With DFT (r2SCAN), we obtain for trigonal Y3Sc2AlN6 [P3m1] an electron effective mass of 0.26 m_e.
With DFT-PBEsol, we obtain for orthorhombic ordered TiRh2Si0.5Ge0.5 [Cmmm] ((001) biaxial strain, ε = -0.75%) a lowest optical phonon at the zone centre (negative if imaginary) of 27.60 cm⁻¹.
Calculations on Li2Al2SSe3 [C2] with DFT-PBEsol yield a hole mass (harmonic mean over directions) of 0.595 m_e, a shear modulus (Hill average) of 18.06 GPa, a Young's modulus (Hill average) of 47.29 GPa, a Poisson's ratio (Hill average) of 0.309 and a longitudinal speed of sound in a polycrystal of 4.534 km/s.
With MACE-MPA-0 (machine-learned potential), we obtain for orthorhombic Li2TiSe3 [Imm2] (remark: without LO-TO splitting) a highest zone-center phonon of 339 cm-1.
With PBEsol+DMFT, we obtain for orthorhombic Sc2Ni2Ge [Immm] ((010) biaxial strain, ε = +2%) a theoretical band gap of 0.00 eV.
Calculations on Si2GeSn [Fmm2] (+0.5% uniaxial strain along [001]) with OFR2 yield an energy relative to the unstrained cell of -0.225 meV/atom and a uniaxial stress, positive in tension of 0.446 GPa.
With DFT-PBEsol, we obtain for cubic ZrAgCu4 [F-43m] a resistivity at 300 K of 32.6 μΩ cm.
Experiment gives Ni2Si (orthorhombic, Pnma) a formation enthalpy of -34.1 kcal/mol (298 K). With DFT (r2SCAN), we obtain for Ni2Si [Fm-3m] a formation energy of -0.38 eV/atom.
Calculations on tetragonal LaTiNi2Zn [I-4m2] with r2SCAN+rVV10 yield a volume of 17.1 Å³/atom.
Calculations on PdNi5 [P-6m2] with DFT (r2SCAN) yield a density of states within about 0.2 eV of the Fermi level of 1.351 states/eV per atom, a spin polarisation near the Fermi level of -76.44 % and a largest spin moment on one atom of 0.833 μB.
With PBEsol+U, we obtain for orthorhombic Ca3VO4 [Cmmm] (remark: not the ground state) a largest spin moment on one atom of 2.626 μB.
Calculations on orthorhombic Co3Al2Ge2 [Immm] ((100) biaxial strain, ε = -1%) with CHGNet 0.3.0 (machine-learned potential) yield an energy relative to the unstrained cell of 1.454 meV/atom and a mean in-plane stress, positive in tension of -1.795 GPa.
Calculations on MgYRh4 [F-43m] with TM yield a formation energy of -0.46 eV/atom.
Calculations on MgTiF6 [Fm-3m] with GW (G0W0@r2SCAN) yield a theoretical smallest direct gap of 8.998 eV.
With hybrid DFT (HSE06), we obtain for Zn4CdS5 [I-4m2] an electron effective mass of 0.20 m_e.
Calculations on monoclinic SrTa2SO5 [Cm] with DFT-PBEsol yield a volume of 15.6 Å³/atom.
Calculations on rhombohedral scandium triiodide [R-3] ((0001) biaxial strain, ε = +3%) with PET-OMat-S+D3(BJ) (machine-learned potential) yield a lowest optical phonon at the zone centre (negative if imaginary) of 41.12 cm⁻¹.
With HSE06+BSE, we obtain for orthorhombic Sr2Au2AsPO8 [Amm2] a binding energy of the lowest direct exciton of 0.864 eV and a refractive index at 589 nm with excitons of 2.061.
With r2SCAN+D3(BJ)-ATM, we obtain for tetragonal Rb2NaZrOF5 [I4mm] a volume of 16.3 Å³/atom.
With hybrid DFT (HSE06), we obtain for monoclinic ordered LaAl0.5Ga0.5 [C2] a volume of 29.1 Å³/atom.
Calculations on monoclinic SrCa2TeSe2 [Cm] with optB88-vdW yield a hole mass (harmonic mean over directions) of 0.393 m_e.
Calculations on tetragonal LiLuS2 [I41/amd] with DFT-PBEsol yield a hole mass (harmonic mean over directions) of 0.506 m_e, a shear modulus (Hill average) of 43.99 GPa, a Young's modulus (Hill average) of 107.1 GPa, an elastic constant C11 of 177.6 GPa and an elastic constant C12 of 30.57 GPa.
Calculations on cubic MgLaAuGa [F-43m] with hybrid DFT (HSE06) yield a Poisson's ratio (Hill average) of 0.370, a longitudinal speed of sound in a polycrystal of 3.416 km/s, a transverse speed of sound in a polycrystal of 1.552 km/s and an elastic Debye temperature of 183.6 K.
With PET-MAD-S 1.6+D3(BJ) (machine-learned potential), we obtain for trigonal TeAsI [P3m1] an elastic constant C44 of 10.93 GPa and a Poisson's ratio (Hill average) of 0.240.
Calculations on cubic LiYPtSn [F-43m] with DFT (r2SCAN) yield a lattice constant a of 6.704 Å, a density of 9.030 g/cm³ and a mean distance to the nearest neighbour of 2.903 Å.
Calculations on monoclinic BaSr3AsSbBr2 [Pm] with DFT (r2SCAN) (remark: doubtful) yield a hole mass (harmonic mean over directions) of 0.651 m_e.
With hybrid DFT (HSE06), we obtain for triclinic RbCdYBr5Cl [P1] a theoretical band gap of 4.66 eV.
With HISS+SOC, we obtain for chalcopyrite copper gallium disulfide a lowest optical phonon at the zone centre (negative if imaginary) of 84.96 cm⁻¹.
Calculations on tetragonal ordered Rb3Au2Br0.5Cl0.5 [I4/mmm] (same cell size and shape as Cs6Au4BrCl) with hybrid DFT (HSE06) yield a theoretical smallest direct gap of 1.580 eV.
When PdGa (P213) is measured, the volume is 14.68 Å³/atom (295 K, diffraction). Calculations on orthorhombic PdGa [Pnma] with DFT-PBEsol yield a volume of 14.9 Å³/atom.
Calculations on rhombohedral Sr2PdCu [R3m] with DFT-PBEsol yield a lowest optical phonon at the zone centre (negative if imaginary) of 75.04 cm⁻¹.
Calculations on tetragonal Mg2YPd2 [I4/mmm] with PET-OMat-S (machine-learned potential) (remark: without LO-TO splitting) yield a highest zone-center phonon of 334 cm-1.